DFT results

anatase TiO$_2$ co-doped with 1 Ga and 1 P on Ti sites per 8 formula units, lowest-energy configuration found, zero stress, space group P1, axes of the ideal anatase cell with a ≤ b by DFT-LDA (remark: not checked against measurements) → a-axis length 3.623 angstrom, unit cell parameter b 3.752 angstrom, lattice parameter c 9.902 angstrom, volume per formula unit 33.65 Å^3, greatest deviation of any interaxial angle from 90° 0.4 °
polar orthorhombic (Pca21) ZrO2 with Ce on 6.25% of the cation sites, (001) film at -2% biaxial strain, one quasi-random Zr30Ce2O64 cell by r2SCAN+rVV10 (remark: not checked against measurements) → cell length a 5.183 angstrom, b-axis lattice parameter 4.986 angstrom, lattice constant c 5.182 angstrom
Ca and Hf co-doped wurtzite GaN (16.7% and 16.7% of cation sites, respectively), (0001) epitaxial film, +2% biaxial strain, alloy modeled by one Ga$_{32}$Ca$_8$Hf$_8$N$_{48}$ SQS by DFT-LDA (remark: not checked against measurements) → cell length a 3.384 angstrom, lattice constant c 5.123 angstrom
rutile-phase TiO$_2$ containing 2 Sb in place of Ti and 2 N in place of O per 8 formula units, most stable configuration found, cell and ions fully relaxed, Cm symmetry, ideal rutile axes (a ≤ b) by GGA-PBEsol (remark: not checked against measurements) → a-axis length 4.636 angstrom, unit cell parameter b 4.636 angstrom, lattice parameter c 3.015 angstrom, volume per formula unit 32.40 Å^3, greatest deviation of any interaxial angle from 90° 0.3 °
polar Pca2₁ ZrO$_2$ containing Gd on 12.5% of cation sites together with compensating O-site vacancies on 3.12% of O sites, (111) epitaxial film, 0% biaxial strain, alloy modeled by one Zr$_{28}$Gd$_4$O$_{62}$ SQS by GGA-PBEsol (remark: not checked against measurements; a more distorted form of the stress-free polar phase is lower) → cell length a 5.274 angstrom, b-axis lattice parameter 5.104 angstrom, lattice constant c 5.160 angstrom
BeO (wurtzite), Mg content 16.7% of cation sites, σ = 0, single SQS configuration, Be$_{40}$Mg$_8$O$_{48}$ by GGA-PBEsol (remark: not checked against measurements) → cell length a 2.797 angstrom, lattice constant c 4.472 angstrom
Y-doped rocksalt Ga$_{0.75}$Sc$_{0.25}$N with 16.7% of the cation sites substituted, σ = 0, single SQS configuration, Ga$_{28}$Sc$_{12}$Y$_8$N$_{48}$ by r2SCAN+rVV10 (remark: not checked against measurements) → cell length a 4.441 angstrom
rock salt-type GaN:Mg,Hf (25% Mg, 25% Hf, relative to all cations), σ = 0, single SQS configuration, Ga$_{24}$Mg$_{12}$Hf$_{12}$N$_{48}$ by r2SCAN meta-GGA (remark: not checked against measurements) → cell length a 4.358 angstrom
layered hexagonal AlN doped with 8.33 cat% In, held flat, σ = 0, single SQS configuration, Al$_{44}$In$_4$N$_{48}$ by r2SCAN+rVV10 (remark: not checked against measurements) → cell length a 3.323 angstrom, lattice constant c 4.232 angstrom
polar Pca2₁ ZrO$_2$ containing Pb on 6.25% of cation sites together with compensating O-site vacancies on 3.12% of O sites, σ = 0, single SQS configuration, Zr$_{30}$Pb$_2$O$_{62}$ by DFT-LDA (remark: not checked against measurements) → cell length a 5.243 angstrom, b-axis lattice parameter 5.006 angstrom, lattice constant c 5.066 angstrom
Nb3Be2 in P4/mbm by GGA-PBEsol → cell length a 6.4561 angstrom, lattice parameter c 3.3325 angstrom [lab value: a = 6.5, c = 3.36 Å]
oxygen-deficient Mg-doped rutile TiO$_2$ (1 Ti-site Mg and 1 O vacancy in 8 f.u.), lowest-energy configuration found, (101) film coherently strained to MoO$_2$, space group P1, ideal rutile axes by GGA-PBEsol (remark: not checked against measurements; for one orientation of the dopants) → a-axis length 4.627 angstrom, unit cell parameter b 4.846 angstrom, lattice parameter c 2.944 angstrom, volume per formula unit 32.96 Å^3, greatest deviation of any interaxial angle from 90° 2.2 °
zinc blende Al0.67Sc0.33N with Mg on 18.8% of the cation sites and compensating vacancies on 6.25% of the N sites, stress-free, one quasi-random Al23Sc16Mg9N45 cell by GGA-PBEsol (remark: not checked against measurements) → cell length a 4.627 angstrom
GdScO$_3$ (perovskite), relaxed to zero stress, Pnma symmetry, referred to the pseudocubic cell with a ≤ b ≤ c by DFT-LDA (remark: this method missed its lab check) → a-axis length 3.898 angstrom, unit cell parameter b 3.910 angstrom, lattice parameter c 3.910 angstrom, volume per formula unit 59.50 Å^3
N-doped anatase TiO$_2$ (2 N on O sites and 1 O vacancy per 16 formula units), lowest-energy configuration found, zero stress, space group Pm, axes of the ideal anatase cell with a ≤ b by r2SCAN+rVV10 (remark: not checked against measurements) → a-axis length 3.755 angstrom, unit cell parameter b 3.790 angstrom, lattice parameter c 9.690 angstrom, volume per formula unit 34.47 Å^3, greatest deviation of any interaxial angle from 90° 0.1 °
AlN (wurtzite), B content 8.33% of cation sites, (0001) epitaxial film, +1% biaxial strain, alloy modeled by one Al$_{44}$B$_4$N$_{48}$ SQS by GGA-PBEsol (remark: not checked against measurements) → cell length a 3.100 angstrom, lattice constant c 4.884 angstrom
rutile TiO$_2$, (110) film at -2% biaxial strain, space group Imma, the ideal rutile cell's axes a ≤ b by r2SCAN+rVV10 (remark: not checked against measurements) → a-axis length 4.567 angstrom, unit cell parameter b 4.567 angstrom, lattice parameter c 2.892 angstrom, volume per formula unit 30.13 Å^3, greatest deviation of any interaxial angle from 90° 1.9 °
GaN (wurtzite), Gd content 16.7% of cation sites, (0001) epitaxial film, +3% biaxial strain, alloy modeled by one Ga$_{40}$Gd$_8$N$_{48}$ SQS by r2SCAN meta-GGA (remark: not checked against measurements) → cell length a 3.397 angstrom, lattice constant c 5.163 angstrom
wurtzite Al0.75Sc0.25N with In on 16.7% of the cation sites, stress-free, one quasi-random Al28Sc12In8N48 cell by r2SCAN+rVV10 (remark: not checked against measurements) → cell length a 3.282 angstrom, lattice constant c 5.152 angstrom
BaSnO$_3$ (perovskite), (110) film at +2% biaxial strain, space group Ibam, pseudocubic axes a ≤ b by DFT-LDA (remark: not checked against measurements) → a-axis length 4.099 angstrom, unit cell parameter b 4.099 angstrom, lattice parameter c 4.167 angstrom, volume per formula unit 69.97 Å^3, mean bridging-anion bond angle between neighbouring octahedra 174.0 °, greatest deviation of any interaxial angle from 90° 1.9 °
AlN, layered hexagonal, buckling suppressed by constraint, cation-site dopants Zn (12.5%) and Hf (12.5%), σ = 0, single SQS configuration, Al$_{36}$Zn$_6$Hf$_6$N$_{48}$ by DFT-LDA (remark: not checked against measurements) → cell length a 3.345 angstrom, lattice constant c 4.249 angstrom
wurtzite AlN with Gd on 25% of the cation sites, stress-free, one quasi-random Al36Gd12N48 cell by GGA-PBEsol (remark: not checked against measurements) → cell length a 3.293 angstrom, lattice constant c 5.158 angstrom
cobalt metal in P6$_3$/mmc, #194, isobaric, 4 GPa hydrostatic pressure by GGA-PBEsol → cell length a 2.445 angstrom, lattice parameter c 3.948 angstrom
SnAuNa in Pnma, #62, lattice parameters b < a < c by r2SCAN meta-GGA → cell length a 7.513 angstrom, unit-cell parameter b 4.601 angstrom, lattice parameter c 8.098 angstrom [lab value: a = 7.476, b = 4.53, c = 8.088 Å (diffraction, on the paper's own axes)]
polar Pca2₁ HfO$_2$ containing Sm on 12.5% of cation sites together with compensating O-site vacancies on 3.12% of O sites, σ = 0, single SQS configuration, Hf$_{28}$Sm$_4$O$_{62}$ by GGA-PBEsol (remark: not checked against measurements) → cell length a 5.258 angstrom, b-axis lattice parameter 5.069 angstrom, lattice constant c 5.123 angstrom
ZnO (wurtzite), Mg content 66.7% of cation sites, σ = 0, single SQS configuration, Mg$_{32}$Zn$_{16}$O$_{48}$ by r2SCAN meta-GGA (remark: not checked against measurements) → cell length a 3.263 angstrom, lattice constant c 5.122 angstrom
cerium-doped Hf$_{0.5}$Zr$_{0.5}$O$_2$ in the polar Pca2_1 phase, Ce on 3.12% of cation sites, σ = 0, single SQS configuration, Zr$_{16}$Hf$_{15}$CeO$_{64}$ by DFT-LDA → cell length a 5.206 angstrom, b-axis lattice parameter 5.012 angstrom, lattice constant c 5.029 angstrom
GaN (wurtzite), La content 16.7% of cation sites, (0001) epitaxial film, +3% biaxial strain, alloy modeled by one Ga$_{40}$La$_8$N$_{48}$ SQS by GGA-PBEsol (remark: not checked against measurements) → cell length a 3.416 angstrom, lattice constant c 5.215 angstrom
MnP-type NiSi in Pnma by GGA-PBEsol → cell length a 5.1007 angstrom, unit-cell parameter b 3.3578 angstrom, lattice parameter c 5.5126 angstrom [lab value: a = 5.15, b = 3.35, c = 5.6 Å (powder, X-ray diffraction, on the paper's own axes)]
strontium titanium trioxide in Pm$\bar{3}$m, #221, cubic perovskite structure by GGA-PBEsol (remark: in r2SCAN the structure is unstable, or nearly so, even before it's strained) → cell length a 3.892 angstrom [lab value: a = 3.905 Å]
zinc blende GaN with Mg on 16.7% of the cation sites and Si on 16.7% of the cation sites, stress-free, one quasi-random Ga32Mg8Si8N48 cell by r2SCAN+rVV10 (remark: not checked against measurements) → cell length a 4.461 angstrom
sphalerite-type AlN with Ca and Ge occupying 8.33% and 8.33% of the cation sublattice, respectively, σ = 0, single SQS configuration, Al$_{40}$Ca$_4$Ge$_4$N$_{48}$ by DFT-LDA (remark: not checked against measurements) → cell length a 4.412 angstrom